Simulation summary

Task: estimate the r²SCAN result for Al3Ni2Ti (P-3m1, trigonal).
Answer: volume 13.4 Å³ per atom

As measured, unstrained NbS (P63/mmc) has a volume of 15.42 Å³/atom (diffraction).
Task: estimate the r²SCAN result for NiAs-type NbS (uniaxially strained by +1% along [1-100]).
Answer: volume 15.7 Å³ per atom

Q: What does GGA-PBEsol give for CaAu2SiS4 (Pmn2_1, orthorhombic)?
A: The volume is 21.9 Å³ per atom.

Task: estimate the GGA-PBEsol result for ordered Mg0.5Zn0.25Cd0.25Se (Cm, monoclinic) ((010)-plane biaxial strain: +3%).
Answer: volume 26.5 Å³ per atom

Task: estimate the GGA-PBEsol result for MgRhZn (Imma).
Answer: volume 15.4 Å³ per atom

Experimentally, CsPbBr3 (Pnma) has a volume of 39.66 Å³/atom (293 K, diffraction).
Task: estimate the PET-MAD-S 1.6 (machine-learned potential) result for CsPbBr3 (Cmcm).
Answer: volume 38.9 Å³ per atom

Q: What does GGA-PBEsol give for ZnSrBaGe (R3m, rhombohedral)?
A: The volume is 34.1 Å³ per atom.

Task: estimate the r²SCAN result for ordered Ba0.75Ca0.25Te (Cmmm, orthorhombic) ((001)-plane biaxial strain: +1%).
Answer: volume 41.7 Å³ per atom

Q: What does SevenNet-l3i5+D3(BJ) (machine-learned potential) give for NbAgRb2O4 (I-42m, tetragonal)?
A: The volume is 20.7 Å³ per atom.

Task: estimate the GGA-PBEsol result for ordered In0.25Ga0.75N (R3m, rhombohedral).
Answer: volume 12.4 Å³ per atom

Q: What does r²SCAN give for Pb5Ge2S5Se2 (R3m, rhombohedral)?
A: The volume is 25.7 Å³ per atom.

Task: estimate the SOGGA11 result for KLi2VO4 (I-42m) (remark: doubtful: it relaxed to a cell whose proportions differ from the given one's by over 8%).
Answer: volume 13.7 Å³ per atom